galena (PbS) | DFT (PBEsol) | Hill-averaged shear modulus G_H: 31.70 GPa | Young's modulus E in the Hill approximation: 80.10 GPa | elastic tensor component C11: 136.6 GPa | elastic tensor component C12: 16.39 GPa | elastic tensor component C44: 20.04 GPa | Poisson's ratio (Voigt–Reuss–Hill average): 0.264 [measured: shear modulus 32.6 GPa (galena, isotropic mean value for mineral), Young's modulus 84 GPa (cubic, 293 K, polycrystal average from single-crystal data), C11 127 GPa (galena, single crystal, 298 K), C12 29.8 GPa (300 K), C44 24.8 GPa (cubic), Poisson's ratio 0.267 (isotropic-solid value)]
FePtNi2 [Pmmm, orthorhombic] | PET-OMat-S (machine-learned potential) | volume per atom: 12.4 A^3/atom
Al3P2As [I-4m2], (100) surface, 5.9 Å film | PET-OMat-S (machine-learned potential) | surface energy γ: 0.86 J/m²
natisite-type Li2TiGeO5 | MACE-MPA-0 (machine-learned potential) | volume per atom: 11.3 A^3/atom
L12 Ni3Pd [Pm-3m, cubic] | DFT (PBE) | net magnetization: 0.61 μB per atom [measured: Ni0.75Pd0.25 (alloy, Fm-3m): saturation moment per atom 0.59 μB]
Bi2SSe2 [R-3m, rhombohedral], ultrathin sheet, N = 2 layers | HSE06 hybrid DFT | electron affinity χ: 4.98 eV
wurtzite ZnS [P63mc], (10-10) surface, 9.8 Å film | HSE06@PBE | calculated smallest direct gap: 3.517 eV [measured: bulk ZnS (2H, P63mc): band gap 3.91 eV (2 K, gap at Gamma)]
(100) Cd2Zn3Se4Te surface [Imm2, orthorhombic], 8.5 Å thick | LAK | electron affinity χ: 3.83 eV
TaSiC2 [P6_3mc, hexagonal], neutral carbon vacancy defect (Vac_C) (next to 1 Si and 3 Ta), 32-atom simulation cell, with respect to the elemental phases | DFT (PBE) | energy of formation: 1.00 eV
Ta2O5 [Cmmm, orthorhombic], arsenic replacing oxygen (As_O) (site 3 of 3), on 1 of 20 sublattice sites | DFT (PBE) | calculated gap between the highest occupied and lowest unoccupied levels: 0.323 eV
Sb2SeTe2 [R3m, rhombohedral], ultrathin sheet, 1L | r2SCAN+D4 (remark: doubtful: it includes the strain energy of another functional's geometry) | formation energy: -0.11 eV per atom
Cs2NaInCl6 [Fm-3m], (110) surface, 11.1 Å film | r2SCAN meta-GGA | mean NN distance: 2.752 angstrom | slab thickness between the outermost nuclei: 10.89 angstrom | shortest interatomic distance: 2.435 angstrom
(100) Fe2PtPd surface [I4/mmm, tetragonal], 7.6 Å thick | DFT (PBEsol) | calculated electronic band gap: 0.00 eV
(110) Co2AgCu surface [P4mm, tetragonal], 3.8 Å thick | DFT (PBE) | work function φ: 4.68 eV
(100) TiMo surface [Cmmm, orthorhombic], 10.9 Å thick | WC (remark: doubtful: it includes the strain energy of another functional's geometry) | surface energy γ: 2.73 J/m²
InSbSeTe2 [R3m, rhombohedral], ultrathin sheet, N = 2 layers | LDA+SOC (remark: doubtful) | work function φ: 4.52 eV
VW [Cmmm, orthorhombic] | DFT (PBE) (remark: doubtful: it includes the strain energy of another functional's geometry) | formation energy: -0.05 eV per atom
(100) CaSrO4 surface [I422, tetragonal], 12.1 Å thick | DFT (PBE) | electron affinity χ: 1.35 eV
beta-Mn-type Mo3Al2C, neutral aluminum vacancy defect (Vac_Al), simulation box of 24 atoms | DFT-LDA | electronic density of states near the Fermi level (within about 0.4 eV): 0.571 states/eV per atom
Ga2SeS [R3m, rhombohedral], ultrathin sheet, 1L | HSE06@PBE (remark: doubtful) | electron affinity χ: 3.62 eV
SiGe [R3m, rhombohedral] | DFT (PBE) | calculated width of the largest electronic gap close to E_F: 0.450 eV | calculated gap between the highest occupied and lowest unoccupied levels: 0.450 eV [measured: Si0.5Ge0.5 (alloy, amorphous): optical gap 1.43 eV (film, hydrogenated a-Si,Ge:H, about 50 at.% Ge, magnetron sputtered, Tauc plot)]
(001) FeSb2 surface [Pnnm, orthorhombic], 6.2 Å thick | PW91 (remark: doubtful) | electronic density of states near the Fermi level (within about 0.2 eV): 0.924 states/eV per atom
(11-20) GaAlAsSb surface [R3m, rhombohedral], 6.2 Å thick | DFT (PBE) (remark: doubtful: it includes the strain energy of another functional's geometry) | surface energy γ: 0.54 J/m²
Zn2PI [R3m, rhombohedral] | DFT-LDA | effective mass of electrons: 0.14 m_e